Computed values

When Ge is calculated with DFT-LDA, the mean atomic volume is 23 Å³ per atom. Measurements on it find a volume of 22.64 Å³/atom (298 K, diffraction).
When YInGa$_2$O$_6$ [R3, rhombohedral] is calculated with SevenNet-0 (machine-learned potential), the mean atomic volume is 12 Å³ per atom.